At the PBEsol level, RuNi3Cu2 in P3m1 shows a calculated band gap of 0.00 eV.
According to rVV10, W2Ru in P-3m1 (constrained to the V2Ru lattice) has a calculated band gap of 0.00 eV.
At the HSE06 level, CuSbAs in P213 (at 1 GPa) shows a calculated band gap of 0.00 eV.
According to r²SCAN, epsilon-Ag3Sn in Pmmn (+2% biaxial strain in the (100) plane, other dimensions held) has a calculated band gap of 0.00 eV. When unstrained Ag3Sn (Pmmn) is measured, the band gap is 0 eV (a metal, no gap).
According to BLYP, RhCo2CuAl4 in R-3m has a calculated band gap of 0.00 eV.
According to HSE06+D3, HfZrPdS6 in P1 (+2% biaxial strain parallel to (010), zero out-of-plane strain) has a calculated band gap of 1.60 eV.
According to HSE06, AgCd2AlSe4 in Amm2 has a calculated band gap of 0.29 eV.
At the HSE06 level, Sr2SnO4 in P21/c shows a calculated band gap of 4.09 eV. In the lab, Sr2SnO4 (Cmce) shows an optical gap of 4.6 eV (roughly, at an unstated temperature, by optical absorption).
According to DD-RSH-CAM, C5H5Br2N in Pca21 (external pressure of 4.5 GPa) has a calculated band gap of 4.36 eV.
According to HSE06, La2PtAs2 in P63/mmc (+3% biaxial strain parallel to (0001), zero out-of-plane strain) has a calculated band gap of 0.00 eV.
At the vdW-DF level, WAlO4 in C2/m (+2.4% equibiaxial strain in (001)) shows a calculated band gap of 1.12 eV.
According to HSE06, Hf2TiVO8 in Pmmn has a calculated band gap of 2.30 eV.
At the WC level, LaZnIn in P63mc shows a calculated band gap of 0.00 eV.
According to HSE06, Cs2SiF6 in Fm-3m (+2% biaxial strain parallel to (111), zero out-of-plane strain) has a calculated band gap of 8.87 eV.
At the HSE06 level, Cd2Hg4Se3S3 in P1 shows a calculated band gap of 0.65 eV.
According to PBEsol, KCu4S3 in P4/mmm (+2% biaxial strain parallel to (001), zero out-of-plane strain) has a calculated band gap of 0.00 eV. In experiments on unstrained KCu4S3 (P4/mmm), the band gap is 0 eV (metallic, no gap).
At the r²SCAN level, Ni3In2Te2 in C2/m (+1.5% biaxial strain parallel to (100), zero out-of-plane strain) shows a calculated band gap of 0.00 eV.
At the LDA level, MoWZr2S8 in P3m1 shows a calculated band gap of 0.00 eV.
At the HSE06+D3 level, C5H5N3Te in P-1 shows a calculated band gap of 2.00 eV.
According to HSE06, Ba2GdSbO6 double perovskite has a calculated band gap of 5.63 eV. In experiments on it, the band gap is 4.46 eV (UV-Vis reflectance).
At the PBEsol level, Y3SiN in Cmcm (-1% equibiaxial strain in (001)) shows a calculated band gap of 0.00 eV.
According to HSE06, orthorhombic Bi2Se3 in Pnma ([010] axis strained by +1.5%, remaining dimensions unchanged) has a calculated band gap of 1.47 eV. Experimentally, unstrained Bi2Se3 (R-3m) has a band gap of 0.29 eV.
According to HSE06, Zn7S5SeTe in R3m (+1.5% uniaxial strain along [0001]) has a calculated band gap of 1.07 eV.
At the evGW0@r2SCAN level, ScNbO4 in P-4m2 (constrained to the YNbO4 lattice) shows a calculated band gap of 3.18 eV. In the lab, ScNbO4 (P2/c) shows an optical gap of 4.8 eV (from a fit with excitons, not a Tauc plot, at room temperature, by diffuse reflectance, on a powder).
According to HSE06, Mg2Cr2O7 in C2/m (ferromagnetic alignment) has a calculated band gap of 1.08 eV.
At the vdW-DF-C09 level, Zr2TiCo2Si3 in Cmc21 shows a calculated band gap of 0.00 eV.
At the HSE06 level, Au3InSnBi in R3 shows a calculated band gap of 0.00 eV.
At the HSE06 level, Ca4Ir2Rh2AlGa in C2 shows a calculated band gap of 0.00 eV.
At the PBEsol+D3 level, γ-SeO2 (applied [001]–[100] shear of +5.4%) shows a calculated band gap of 3.47 eV.
According to LAK, SrPtAl in P213 has a calculated band gap of 0.00 eV.
According to RS-DDH, Ag2CuF4 in Cmce has a calculated band gap of 3.41 eV.
According to PBEsol+DMFT, CaMnPH in P63mc (constrained to the CaZnPH lattice) has a calculated band gap of 0.00 eV.